According to r²SCAN, TaPt in P4/mmm has a crystal density of 19.36 g/cm3, a signed distance to the hull of all other phases (positive above) of -16 meV atom⁻¹, an atomization energy per atom of 7.51 eV per atom and a total density of states (TDOS) at E_F of 0.50 per eV per atom.

At the r²SCAN level, the (110) surface of Zr2FeNi6 in C2/m shows an E_surf of 2.38 J/m^2.

According to Boltzmann equation in r²SCAN, Rb2Ti2O5 in C2/m (temperature: 300) has a mean κ_lat at T = 300 K obtained by solving the phonon Boltzmann equation with r2SCAN force constants of 1.88 W/m·K, a lattice thermal conductivity along the least conductive direction at 300 K (r2SCAN) of 1.15 W/m·K, a ratio of the largest to the smallest principal lattice thermal conductivity at 300 K calculated with r2SCAN of 2.22, a mean phonon Γ/ω (r2SCAN, 300 K) of 5.2 % and a r2SCAN BTE coherent share of κ_lat at 300 K of 15.95 %.

According to r²SCAN, Ag2BeGeO4 in I-4 has a crystal density of 6.37 g/cm3, a signed distance to the hull of all other phases (positive above) of 19 meV atom⁻¹ and an atomization energy per atom of 4.57 eV per atom.

At the r²SCAN level, Lu2Si2O7 in P43212 shows an average volume per atom of 11.7 Å³/atom. Experimentally, it has a volume of 11.70 Å³/atom (293 K, diffraction).

At the r²SCAN level, Li2Mg3Si2 in R3m shows a net spin moment of 0.00 μB per atom.

According to r²SCAN, CaCuAs2 in Pnma has a bulk resistivity at room temperature of 60.9 μΩ cm.

According to r²SCAN, a (100)-oriented Fe13Pt3 surface in Pm-3m has an E_surf of 2.51 J/m^2.

At the HSE06+D3 level, Cd3ZnTe4 in I-42m shows an enthalpy of formation of -0.48 eV per atom.

At the r²SCAN with the coupling to phonons level, V3W5 in P4/mmm shows a linear specific heat coefficient at the r2SCAN level of 10.66 mJ/(mol K²).

According to r²SCAN, with independent particles, Tb in R-3m has an imaginary part of the film's refractive index at 193 nm of 1.43 and a refractive index n of the film at 193 nm of 0.81.

According to HSE, AgCNTe in R3m has a calculated smallest direct gap of 2.67 eV, a calculated band gap in the presence of spin-orbit coupling of 2.47 eV, a crystal density of 3.60 g/cm3 and a signed distance to the hull of all other phases (positive above) of 419 meV atom⁻¹.

According to r²SCAN, with independent particles, Fe5Al4Si in C2/m (gap: HSE06, wavelength: 365, period: 100, width: 30, height: 150) has a refractive index n of the film at 365 nm of 2.55 and an imaginary part of the film's refractive index at 365 nm of 1.94.

At the r²SCAN level, LaNiCd in Cmcm shows a crystal density of 7.65 g/cm3, a signed distance to the hull of all other phases (positive above) of 20 meV atom⁻¹, an atomization energy per atom of 3.55 eV per atom and a total density of states (TDOS) at E_F of 0.65 per eV per atom.

According to r²SCAN, MgV2O5 in Cmcm has a calculated band gap of 1.66 eV.

According to r²SCAN, a (10-17)-oriented Sc2SnTe surface in R-3m has an E_surf of 0.71 J/m^2.

According to phonons at Γ and the response to a field (r²SCAN), Al2CS in I-42d has an AMSET input static dielectric constant ε_0 of 9.9 and an effective polar optical phonon energy ħω_po of 71 meV.

At the Ziman's formula (on r²SCAN's electron-phonon coupling, with PBEsol's spin-orbit correction) level, Sr2PdPt2 in Immm shows a d ln ρ_e-ph/dT at T = 300 K (r2SCAN, SOC-corrected where applicable) of 0.345 % per K.

According to r²SCAN+rVV10, tolovkite (IrSbS) in P213 has a net spin moment of 0.00 μB per atom.

According to r²SCAN, thenardite (Na2SO4) in Fddd has a calculated smallest direct gap of 6.03 eV.

According to r²SCAN+DMFT at 600 K with no U on the anions, paramagnetic, at long wavelengths, NiV2O4(SeO3)2 in P-1 has a DMFT refractive index n in the long-wavelength limit of 2.36.

According to r²SCAN+rVV10, SrReN3 in P21/c has a G-modulus of 29 GPa and an elastic modulus of 74 GPa.

According to r²SCAN, the (001) surface of Ca4Ni2RuC5 in C2/m has a work function of 2.22 eV.

At the r²SCAN+rVV10 level, CuAsSe in Pnma shows an average volume per atom of 21.1 Å³/atom. In experiments on CuAsSe (Pbcn), the volume is 21.29 Å³/atom (diffraction).

At the HSE06, on the structure from r²SCAN level, Sr2HfO4 in P42/ncm shows a high-frequency dielectric constant (HSE06) of 3.58.

According to Boltzmann equation in r²SCAN, ZnAl2GeN4 in I-42m has a r2SCAN BTE coherent share of κ_lat at 300 K of 0.23 %, a max-to-min anisotropy ratio of the phonon thermal conductivity at 300 K from r²SCAN BTE calculations of 1.11, a lattice thermal conductivity along the least conductive direction at 300 K (r2SCAN) of 74.0 W/m·K, a mean relative phonon linewidth at 300 K (BTE, r2SCAN) of 0.43 % and a mean κ_lat at T = 300 K obtained by solving the phonon Boltzmann equation with r2SCAN force constants of 79.10 W/m·K.

At the r²SCAN level, Cs5Ga3Se7 in C2/m shows a high-frequency dielectric constant ε_∞ (r2SCAN) of 4.05.

At the GGA-PBEsol level, a (11-22)-oriented Zr5Sb3O surface in P63/mcm shows an E_surf of 1.15 J/m^2.

At the HSE06+D3 level, TaI4 in C2/m shows a calculated band gap of 1.00 eV.

At the G0W0 with the Wannier-Mott model (from r²SCAN) level, Sc2GeTe4 in R-3m (remark: estimated for the indirect exciton, with the direct one at 1.70 eV, and with the binding by the Wannier-Mott model) shows a calculated E_g^opt (G0W0+BSE) of 1.34 eV.

According to r²SCAN+DMFT at 600 K with no U on the anions, paramagnetic, at long wavelengths, spinel Ni2GeO4 has a DMFT refractive index n in the long-wavelength limit of 2.00.

According to r²SCAN, with independent particles, PrPtIn in P-62m has an imaginary part of the film's refractive index at 365 nm of 2.75 and a refractive index n of the film at 365 nm of 2.59.